| Compound | Symmetry | Case | Theory | Remark | Volume [Å^3/atom] | measured |
|---|---|---|---|---|---|---|
| FeRuP4 | P2/m | - | MACE-MPA-0 (machine-learned potential) | - | 14 | - |
| Sn4Ir4MgLi | Pmm2 | +1.5% (001) biaxial strain | r²SCAN | - | 19 | - |
| Pt2Cr | Cm | - | HSE | doubtful | 15 | - |
| CrGa2Bi2 | Ibam | - | GGA-PBEsol | - | 22 | - |
| PbBa2Te3 | P-3m1 | +2% (0001) biaxial strain | HSE | - | 41 | - |
| PdFeS2 | P-6m2 | - | r²SCAN+rVV10 | - | 16 | - |
| PbAl2MgO6 | R3 | - | optPBE-vdW | - | 10 | - |
| LuLaP2 | P4/mmm | - | GGA-PBEsol | - | 24 | - |
| HgAg2GeSe4 | Pmn21 | +1% (001) biaxial strain | N12 | - | 27 | - |
| Ge2Si7C3 | Cm | - | r²SCAN | - | 15 | - |
| Al2B4PAs5 | Cm | - | r²SCAN | - | 16 | - |
| Cu21Ir2Al | P2/m | - | HSE | - | 12 | - |
| MoW5Ta | Fmm2 | -1.5% (001) biaxial strain | GGA-PBEsol | - | 16 | - |
| Co2Pt3Ni3 | Pm | - | PET-OMat-S (machine-learned potential) | - | 13 | - |
| AgSbSe | Pnma | [001] axis strained uniaxially by +1.6% | PET-OMat-S (machine-learned potential) | - | 30 | - |
| Pb3C | Cmme | - | HISS | - | 26 | - |
| V2FeSi2 | P4/mbm | - | GGA-PBEsol | - | 12 | - |
| Cu2W3Ta | Cmmm | [010] axis strained uniaxially by -1.5% | r²SCAN | - | 15 | - |
| C26H12F6P2S4 | P-1 | - | r²SCAN+D3(BJ) | - | 11 | - |
| Sc4In4Te7Se | R3m | - | PET-OMAD-S (machine-learned potential) | - | 29 | - |
| GaCu2Y2 | Cmmm | - | GGA-PBEsol | - | 19 | - |
| Ga6In2Y | P6/mmm | - | PET-OMat-S (machine-learned potential) | - | 21 | - |
| MgVBr6 | R-3 | +3% biaxial strain in the (0001) plane | r²SCAN | - | 28 | - |
| wurtzite MgO | P63mc | - | PET-OMat-S+D3(BJ) (machine-learned potential) | - | 12 | MgO (Fm-3m): volume = 9.34 Å³/atom (diffraction) |
| PbS | Pm-3m | - | HSE | - | 24 | PbS (Fm-3m): volume = 25.91 Å³/atom (150 K, diffraction) |
| cubic TaN | - | - | HISS | - | 10 | TaN (P6/mmm): volume = 11.31 Å³/atom (diffraction) |
| HfZrSi2C4 | P3m1 | +1.5% biaxial strain in the (0001) plane | PET-OMAD-S (machine-learned potential) | - | 13 | - |
| VCrAs2 | Pmc21 | - | GGA-PBEsol | - | 14 | - |
| Zn2CoSn | P63/mmc | - | GGA-PBEsol | - | 15 | - |
| Nb2Ta2Ti2C3 | C2/m | - | r²SCAN | - | 14 | - |
| GaPtTi | P63/mmc | - | MACE-MPA-0 (machine-learned potential) | - | 15 | - |
| Ge2PbSe2Te2 | C2/m | - | rev-vdW-DF2 | - | 30 | - |